Simulation summary

r²SCAN gives Fe$_{3}$Sn intermetallic (space group R$\bar{3}$m) a D$_{calc}$ of 8.46 g/cm3, a signed distance to the hull of all other phases (positive above) of 72 meV per atom, a cohesive energy E$_{c}$ of 4.23 eV per atom and a N(E$_{F}$) of 0.42 per eV per atom.
r2SCAN+U gives MgFe2O4 (space group R-3m) a site magnetic moment (max.) of 3.67 μB, a μ_0M_s of 0.00 T and an E(lowest non-FM order) − E(FM) of -171 meV per magnetic atom. As measured, MgFe2O4 (spinel, Fd-3m) has an ordered moment of 2.48 μB (for Fe, Fe3+ on octahedral B site, 14 mol% Mg on A sites, neutron diffraction) and a saturation magnetisation of 0.14 T (293 K).
r²SCAN gives tantalum vanadium phosphide (Ta$_{3}$VP$_{4}$) (space group Pmm2) a bulk elastic modulus of 205 GPa.
r2SCAN+rVV10 gives a (103)-oriented ordered NiGe$_{0.75}$Si$_{0.25}$ surface (space group P2$_{1}$/m) (ISPIN = 1) a γ$_{surf}$ of 1.95 J m-2.
r²SCAN gives barium rhodium boride (BaRh$_{2}$B$_{2}$) (space group Fddd) a formation energy of -0.54 eV per atom.
r²SCAN predicts that SrCuIn intermetallic (space group Pnma) has a cell volume per atom of 24.6 Å³/atom.
derived from HSE06, and from the study of doping limits (r2SCAN+rVV10, against HSE06's band edges) gives ordered ZnIn$_{0.5}$Al$_{1.5}$Se$_{4}$ (space group P$\bar{4}$) a Fermi energy range ΔE$_{F}$ between the two doping limits of 1.28 eV.
RPBE gives a (010) slab of copper aluminum telluride (Cu$_{3}$Al$_{2}$Te$_{5}$) (space group Cmc2$_{1}$) a ΔE_H (RPBE) of 0.56 eV, an energy of adsorption of CO (GGA-RPBE) of -0.51 eV and a DFT-RPBE adsorption energy of atomic hydrogen minus that of CO of 1.08 eV.
r2SCAN+rVV10 predicts that lead sesquioxide (space group R3c) has a cell volume per atom of 15.1 Å³/atom. Experiment gives Pb2O3 (P21/c) a volume of 15.28 Å³/atom (diffraction).
r²SCAN predicts that cesium tin fluoride (Cs$_{4}$SnF$_{3}$) (space group I$\bar{4}$3m) has a magnetic moment of 0.00 Bohr magnetons per atom.
r²SCAN predicts that a (01$\bar{1}$4) slab of Pd$_{5}$ZnAl$_{5}$ intermetallic (space group P3m1) has a γ$_{surf}$ of 1.38 J m-2.
r²SCAN gives YAl15N16 (space group Pmm2) a D$_{calc}$ of 3.43 g/cm3 and a cohesive energy E$_{c}$ of 5.76 eV per atom.
r²SCAN predicts that lanthanum gallium carbide (La$_{3}$GaC) (space group Pnma) has a computed band gap of 0.00 eV.
r2SCAN, against HSE06's band edges predicts that Ge$_{\mathrm{As}}$ in GaAl$_{2}$As$_{2}$P (space group Cmc2$_{1}$) has an acceptor ionization energy ΔE$_{A}$ from the valence band edge of 0.52 eV, a distance of the deepest charge transition level from the closer band edge of 0.52 eV, a photon energy at the acceptor emission maximum of 1.45 eV and a classical capture barrier height in the configuration coordinate diagram of 2.28 eV.
r²SCAN gives AlSi4C4N (space group P3m1) a magnetic moment of 0.00 Bohr magnetons per atom.
LDA gives a (0001) slab of platinum titanium nitride (Pt$_{2}$Ti$_{5}$N$_{4}$) (space group P$\bar{3}$m1) an electron work function of 4.81 eV.